TbAg2Ga (space group No. 225), -2.4% uniaxial deformation along [001], cell otherwise fixed / DFT-PBEsol / computed VBM–CBM gap 0.0 eV
demicheleite-(Br) (BiSBr) / r2SCAN+rVV10 / V/N 27 Å³ per atom; vs lab value: volume = 26.00 Å³/atom (diffraction)
CuBiTe2 (space group No. 166), P = 6 GPa / WC / mean density of states in a window of roughly ±0.2 eV centred on EF 0.332 states/eV per atom / average Fermi velocity 7.713 10⁵ m/s
MgZnTe2 (space group No. 160) / DFT-r2SCAN / V/N 31 Å³ per atom
B2Al4N3Sb3 (space group No. 156) / r2SCAN+rVV10 / ρ_calc 4.652 g/cc / average nearest-neighbour interatomic distance 2.046 Å / lattice parameter a 3.008 Å / unit-cell parameter c 24.45 Å / mean radius of the first coordination shell around the boron site 1.706 Å
hcp Co, +2.4% isotropic strain within the (0001) plane / EAM (force field) / V/N 11 Å³ per atom; vs lab value: unstrained Co (P63/mmc): volume = 11.08 Å³/atom (diffraction)
NiPS3, two-dimensional (2D) nanosheet / DFT-PBEsol (remark: not the ground state) / workfunction 5.2 eV
ZnCdSn2O6 (space group R3), +3.6% uniaxial strain along [0001] / HSE06@PBE / computed lowest direct band-gap energy E_dir 2.649 eV
Pt5TlAs (space group P4/mmm) / DFT-r2SCAN (remark: doubtful: it includes the strain energy of another functional's geometry) / formation enthalpy -0.2 eV/atom
CaCuNiP2 (space group I-4m2) / MACE-MPA-0 (machine-learned potential) / formation enthalpy -0.7 eV/atom
K2GeWF12 (space group No. 65) / DFT (LDA) / formation enthalpy -2.9 eV/atom
CdO (space group No. 225), P = 12 GPa / PET-OMat-S (machine-learned potential) / V/N 13 Å³ per atom; vs lab value: CdO (Fm-3m) at ambient pressure: volume = 12.94 Å³/atom (diffraction)
hexagonal VB2 / DFT-PBE / lattice parameter a 2.998 Å / unit-cell parameter c 3.038 Å / ρ_calc 5.093 g/cc / average nearest-neighbour interatomic distance 1.922 Å; vs lab value: a = 2.998 Å, density = 5.1 g/cm³ (hexagonal, theoretical density)
CaCl2 (space group P42/mnm) / DFT-PBE / lattice parameter a 6.458 Å / unit-cell parameter c 4.197 Å / ρ_calc 2.106 g/cc / average nearest-neighbour interatomic distance 2.761 Å; vs lab value: CaCl2 (Pnnm): density = 2.2 g/cm³ (given as relative density)
Hf2CoNiSi2 (space group No. 160), uniaxial strain ε = +0.5% along [0001] / DFT (LDA) / computed VBM–CBM gap 0.0 eV
In4Se3S (space group No. 164), P-3m1 configuration, 0% heteroatomic pairs / PBE+D3(BJ) / V/N 28 Å³ per atom
InLiO (space group No. 123) / MACE-MPA-0 (machine-learned potential) / V/N 14 Å³ per atom
VSTe, two-dimensional (2D) nanosheet / DFT-PBEsol (remark: doubtful) / workfunction 4.7 eV
TlPb (space group R-3m) / DFT-PBEsol / C13 28.74 GPa / C33 56.61 GPa / C44 5.92 GPa / Hill-averaged Poisson ratio 0.409 / longitudinal acoustic velocity (polycrystalline average) 2.042 km/s / isotropic aggregate VS 0.802 km/s
LiNbO3 (space group No. 15) / WC / formation enthalpy -2.7 eV/atom; vs lab value: LiNbO3 (rhombohedral, R3c): formation enthalpy = -1342 kJ/mol (powder, 298 K, oxide melt solution calorimetry with thermochemical cycle)
Fe2CoPdNi4 (space group No. 12) / DFT-PBE / lattice parameter a 7.142 Å / unit cell dimension b 7.193 Å / unit-cell parameter c 5.110 Å / ρ_calc 9.038 g/cc / average nearest-neighbour interatomic distance 2.534 Å / β angle of the conventional unit cell 134.2 degrees
Cd4SSe2Te (space group No. 6), +2% isotropic strain within the (001) plane / DFT (LDA) / V/N 29 Å³ per atom
Pt3NiSi4 (space group No. 26), +1.5% isotropic strain within the (001) plane / DFT-PBE / mean density of states in a window of roughly ±0.4 eV centred on EF 0.302 states/eV per atom / average in-plane stress (tensile positive) 3.341 GPa
bixbyite Al2O3 / DFT-PBEsol / ρ_calc 3.829 g/cc / average nearest-neighbour interatomic distance 1.864 Å / lattice parameter a 8.910 Å / mean distance between the aluminum site and the 6 closest atoms 1.921 Å; vs lab value: Al2O3 (trigonal, R-3c): density = 3.9 g/cm³
Zn3S2Te (space group No. 156) / DFT-r2SCAN / CBM effective mass 0.17 m₀
Cs4Cu6Te5 (space group No. 157) / DFT-PBE / lattice parameter a 10.69 Å / unit-cell parameter c 6.246 Å / ρ_calc 4.163 g/cc / average nearest-neighbour interatomic distance 2.825 Å / shortest Te nearest-neighbour distance 2.454 Å / first-shell Te bond distance (max.) 2.476 Å
Sr2SnTiO6 (space group No. 87) / DFT-PBE / computed VBM–CBM gap 3.1 eV
V2HfSi (space group No. 225) / DFT-PBEsol (remark: doubtful) / formation enthalpy -0.2 eV/atom
FeCo3Pd2 (space group No. 156) / DFT (LDA) / net spin moment 1.3 Bohr magnetons per atom
NaLuO2 (space group No. 141), +2.25% isotropic strain within the (001) plane / DFT-PBE / total energy per atom referenced to zero strain 9.767 meV per atom / average in-plane stress (tensile positive) 5.339 GPa
CsRbBi2F8 (space group P2/m), +1% biaxial strain in the (010) plane / DFT-PBEsol / V/N 19 Å³ per atom
Sr2TiNbO6 (space group No. 123) / SevenNet-l3i5 (machine-learned potential) (remark: without LO-TO splitting) / top zone-centre optical mode 596 cm-1